DFT results

Within RPBE, YAB (YAl3(BO3)4) (R32) is found to have a bulk modulus of 173 GPa.

Within BEEF-vdW, monoclinic Ag₂I₄MoO₁₄ (C2/c) is found to have a formation energy of -0.59 eV per atom.

Within revPBE, chloropyromorphite (lead chloride phosphate) is found to have an electronic permittivity of 4.12.

Within PBE0, orthorhombic Ba₃Er₂P₄S₁₆ (Pbcn) is found to have a formation energy of -1.34 eV per atom.

Measurements on BeSiN2 (Pna21) find a volume of 8.36 Å³/atom (diffraction). Within r²SCAN+rVV10, orthorhombic BeSiN2 (Pna21) is found to have a volume of 8.3 Å³ per atom.

Measurements on AgAlS2 (I-42d) find a = 5.69, c = 10.24 Å (experiment). chalcopyrite silver aluminum disulfide was studied in r²SCAN, where its lattice constant a equals 5.726 Å.

Measurements on Cu2MgS4Si (Pmn21) find a band gap of 3.2 eV (powder, UV/Vis/NIR diffuse reflectance). wurtzite-stannite Cu₂MgS₄Si was studied in PBE0, where its calculated least direct gap equals 3.76 eV.

Within rev-vdW-DF2, beta-B₂HfO₅ is found to have an elastic constant C33 of 440 GPa, an elastic constant C44 of 151 GPa and an elastic constant C66 of 132 GPa.

As measured, ZrNiSn (F-43m) has a = 6.109 Å (neutron powder diffraction). Within r²SCAN, half-Heusler zirconium nickel stannide (F4̄3m) is found to have a lattice constant a of 6.115 Å.

Experiment gives CaFeO6Si2 (C2/c) a formation enthalpy of -2839 kJ/mol (clinohedenbergite, 298 K, assessed, adjusted to phase-equilibrium data). hedenbergite (CaFeO₆Si₂) was studied in rVV10, where its formation energy equals -2.65 eV per atom.

Experimentally, CoSc2 (I4/mcm) has a volume of 19.04 Å³/atom (diffraction). Within optB88-vdW, tetragonal CoSc₂ (I4/mcm) is found to have a volume of 18.2 Å³ per atom.

In the lab, ZrS3 (P21/m) shows an optical gap of 2.0 eV (rounded literature value). Within HSE06+D3, monoclinic zirconium trisulphide (ZrS₃) (P2₁/m) is found to have a calculated band gap of 1.88 eV.

Within r²SCAN, infinite-layer LaNiO₂ is found to have a cohesive energy of 6.02 eV per atom.

Ti2Ga (P63/mmc) was studied in HSE, where its net magnetic moment equals 0.27 μB per atom.

In experiments on CsCu2I3 (Cmcm), the volume is 35.30 Å³/atom (diffraction). Within GGA-PBE, orthorhombic CsCu₂I₃ (Cmcm) is found to have a volume of 37.5 Å³ per atom.

Within LDA, orthorhombic bismuth zinc oxyborate (Bi₂ZnB₂O₇) (Pba2) is found to have an electronic permittivity of 4.72.

Within r²SCAN+rVV10, tetragonal barium acetylide is found to have a volume of 22.8 Å³ per atom.

ScCo2 (Fd-3m) was studied in LDA, where its spin moment of Sc equals 0.00 μB and its spin moment of Co equals 0.00 μB.

Measurements on CdCO3 (R-3c) find a volume of 11.39 Å³/atom (diffraction). Within LDA, calcite-type cadmium(II) carbonate is found to have a volume of 10.9 Å³ per atom.

In the lab, Cu6Sn5 (C2/c) shows a bulk modulus of 84.4 GPa (ultrasonic pulse-echo). Within LDA, eta′-Cu₆Sn₅ is found to have a bulk modulus of 107 GPa.

Within r²SCAN, delafossite CoPdO2 (R-3m) is found to have an isotropic shear modulus of 96.6 GPa, an isotropic Young's modulus of 254 GPa, an isotropic Poisson's ratio of 0.315, an elastic constant C11 of 351 GPa, an elastic constant C12 of 132 GPa and an elastic constant C13 of 140 GPa.

Measurements on Sn2S3 (Pnma) find a formation enthalpy of -263.59 kJ/mol (298 K). Within HSE06, corrected for spin-orbit coupling, ottemannite ditin trisulfide (Pnma) is found to have a formation energy of -0.42 eV per atom.

Experimentally, TlGaTe2 (I4/mcm) has a volume of 30.48 Å³/atom (diffraction). Within vdW-DF3-opt2, TlGaTe2 (I4/mcm) is found to have a volume of 30.6 Å³ per atom.

Experiment gives YVO4 (I41/amd) a highest zone-centre phonon of 892 cm⁻¹ (Raman scattering). YVO4 (I41/amd) was studied in revPBE (remark: without LO-TO splitting), where its highest zone-center phonon frequency equals 862 cm⁻¹.